[MACE-MPA-0 (machine-learned potential)] Mn2Fe3 (Fmmm), -2.4% biaxial strain in the (001) plane: energy relative to the unstrained cell = 11.53 meV/atom, mean in-plane stress, positive in tension = -7.477 GPa
[MACE-MPA-0 (machine-learned potential)] Ag3CuAu8 (No. 21): lowest optical phonon at the zone centre (negative if imaginary) = -43.36 cm⁻¹
[DFT (PBEsol)] ScTaGa2 (Pmmm): density = 9.025 g/cm³, mean distance to the nearest neighbour = 2.810 Å, lattice constant a = 2.907 Å, lattice constant b = 3.950 Å, lattice constant c = 5.854 Å, mean distance from the Ta site to its 12 nearest neighbours = 2.849 Å
[DFT (LDA)] NbSe2F (No. 123): volume = 24.4 Å³/atom
[DFT (PBE)] Ho4Mn3B6 (No. 166): volume = 13.3 Å³/atom
[MACE-MPA-0 (machine-learned potential)] rhombohedral KNbO3 (No. 160): formation energy = -2.60 eV/atom; vs measured: KNbO3 (orthorhombic perovskite, Amm2): formation enthalpy = -2.769 eV/atom (powder, 298 K, oxide melt solution calorimetry with thermochemical cycle)
[hybrid DFT (HSE06)] Y3TiO6 (No. 189), under biaxial strain of +2.25% in the (0001) plane: calculated band gap = 0.00 eV
[SevenNet-0 (machine-learned potential)] RuAgCuIn (No. 47): volume = 16.3 Å³/atom
[DFT (LDA)] GaAs (No. 166): volume = 22.5 Å³/atom; vs measured: GaAs (F-43m): volume = 22.59 Å³/atom (diffraction)
[MACE-MPA-0 (machine-learned potential)] BiSb (No. 160), uniaxial strain ∥ [0001]: +3% (remark: doubtful: it relaxed to a cell whose proportions differ from the given one's by over 8%; without LO-TO splitting): highest zone-center phonon frequency = 139 cm-1
[DFT (r2SCAN)] Cr3MnSe4 (P2/m), +2.4% uniaxial strain along [100]: density of states within about 0.2 eV of the Fermi level = 0.693 states/eV per atom, spin polarisation near the Fermi level = -20.43 %, largest spin moment on one atom = 4.052 μB
[DFT (PBE)] Ca2InTaO6 (No. 123): formation energy = -2.47 eV/atom
[optB88-vdW] CaSnTi2O6 (Pmm2): calculated band gap = 1.82 eV
[rigid-ion Morse (force field)] TiSiO4 (No. 3), under biaxial strain of +2% in the (010) plane: volume = 16.2 Å³/atom
[SevenNet-l3i5 (machine-learned potential)] W2CoPt (Pmm2): lowest optical phonon at the zone centre (negative if imaginary) = 28.07 cm⁻¹
[DFT (PBEsol)] CuPt-ordered Ga0.5Al0.5As (No. 160), uniaxial strain ∥ [0001]: +1.2%: mean transverse strain = -0.241 %
[DFT (PBEsol)] Co3Sn3Si (No. 8): volume = 16.3 Å³/atom
[DFT (PBE)] LiNbO3-type ZnSnO3 (R3c): calculated band gap = 1.31 eV; vs measured: band gap = 3.4 eV
[CHGNet 0.3.0 (machine-learned potential)] Pt2Al3 (No. 164): volume = 16.3 Å³/atom
[DFT (PBE)] ScAlBN3 (No. 156): hole mass (harmonic mean over directions) = 1.302 m_e
[PET-OMAD-S (machine-learned potential)] Ti2HfCN2 (No. 44), uniaxial strain ∥ [100]: -1%: volume = 10.2 Å³/atom
[DFT (PBEsol)] Dion–Jacobson layered perovskite CsLaNb2O7: formation energy = -2.96 eV/atom
[optB88-vdW] Ta2W2S5Se3 (No. 8): volume = 20.3 Å³/atom
[PBE+D3(BJ)] In3Se2S (No. 8), under biaxial strain of -1.5% in the (001) plane: lattice constant a = 20.37 Å, lattice constant b = 3.927 Å, lattice constant c = 8.633 Å, density = 5.327 g/cm³, mean distance to the nearest neighbour = 2.586 Å, shortest distance from In to its first shell of neighbours = 2.531 Å
[DFT (PBE)] CoNiCu2 (No. 156), under biaxial strain of -0.8% in the (0001) plane: net magnetic moment = 0.46 μB/atom
[PW91] YGaN2 (No. 164): hole mass (harmonic mean over directions) = 0.436 m_e
[PBE+U] Sr2GdAs2P4 (P21/c): formation energy = -0.74 eV/atom
[DFT (PBE)] cubic HfO2 (No. 225): formation energy = -3.39 eV/atom; vs measured: HfO2 (P21/c): formation enthalpy = -1145 kJ/mol (298 K, Barin thermochemical tables)
[LAK] Ag2PdO2 (Immm): volume = 14.7 Å³/atom; vs measured: volume = 13.56 Å³/atom (diffraction)
[DFT (PBE)] Na3ClI2 (No. 164), under biaxial strain of -1.5% in the (0001) plane: energy relative to the unstrained cell = 1.691 meV/atom, mean in-plane stress, positive in tension = -0.495 GPa
[HSE06@PBE] Sr2MgWO6 (No. 87): calculated band gap = 4.81 eV; vs measured: band gap = 3.6 eV (powder, diffuse reflectance)
[DFT (PBEsol)] Sr2TiSnO6 (No. 225) (remark: doubtful): mean electron effective mass = 3.06 m_e